Simulation summary

Formula, Symmetry, Case, Theory, Result, experimental value
hexagonal AlB2N2P, "P-6m2, #187", -, PBE0, theoretical minimum direct energy gap 0.972 eV, -
MoBiF, P-6m2, -, r²SCAN, "near-Fermi-level density of states (DOS, window half-width ≈ 0.2 eV) 0.791 states/eV per atom; near-E_F spin polarization 53.25 %; maximum local spin moment 1.845 Bohr magnetons", -
cubic AlZr2Hf, "Fm-3m, #225", -, PBE, "near-Fermi-level density of states (DOS, window half-width ≈ 0.2 eV) 1.402 states/eV per atom; Fermi velocity averaged over the Fermi surface 2.507 10⁵ m/s", -
rhombohedral Hf3Si3N8, "R-3m, #166", -, PBE, unit cell dimension a 6.025 Å; length of lattice vector c 14.67 Å; calculated density 7.905 g cm⁻³; mean nearest-neighbour (NN) spacing 1.902 Å, -
MgScAlO4, R3m, +0.5% biaxial strain in the (0001) plane, PBE, lowest zone-centre optic mode frequency (negative when imaginary) 139.7 cm^-1; mean high-frequency relative permittivity 3.664; long-wavelength refractive index n_∞ averaged over polarisation directions 1.914; refractive index difference n_e − n_o -0.116, "unstrained MgScAlO4 (YbFe2O4 type, R-3m): refractive index = 1.7573 (single crystal, at 900 nm, along c, variable angle spectroscopic ellipsometry)"
rhombohedral MoS2, -, -, PBE+D3(BJ), volume 17.2 A^3/atom, volume = 17.73 Å³/atom (diffraction)
monoclinic Zn4Te3O, "Cm, #8", -, PBEsol, volume 24.3 A^3/atom, -
monoclinic Al3Ni, "C2/m, #12", -, PBE, theoretical band-gap energy 0.00 eV, "Al3Ni (Pnma): band gap = 0 eV (metallic, no gap)"
trigonal ordered ZnSe0.5Te0.5, "P3m1, #156", -, HSE06@PBE, theoretical band-gap energy 1.22 eV, "ZnSe0.5Te0.5 (alloy, F-43m): band gap = 2.12 eV"
Sr2ZrTiO6, Fm-3m, -, PET-OMat-S (machine-learned potential), volume 13.3 A^3/atom, -
SrAg2BiP, I4mm, on the lattice of SrPd2BiP, LDA, "near-Fermi-level density of states (DOS, window half-width ≈ 0.2 eV) 0.364 states/eV per atom", -
monoclinic B6N5As, "Cm, #8", pressure: 8 GPa, HSE06@PBE, theoretical band-gap energy 1.32 eV, -
hexagonal ZrNbN2, "P-6m2, #187", -, r2SCAN+SOC, volume 11.3 A^3/atom, -
hexagonal Ir3Ti3GeSi2, "P-6, #174", +2% isotropic strain within the (0001) plane, rSCAN, "near-Fermi-level density of states (DOS, window half-width ≈ 0.2 eV) 0.808 states/eV per atom", -
rhombohedral ordered In0.5Al0.5P, "R-3m, #166", -, PBEsol, E_form -0.19 eV/atom, -
orthorhombic ordered Ba0.5Ca0.5TiO3, "Pmm2, #25", -, GW (G0W0 from PBE), theoretical band-gap energy 3.54 eV, -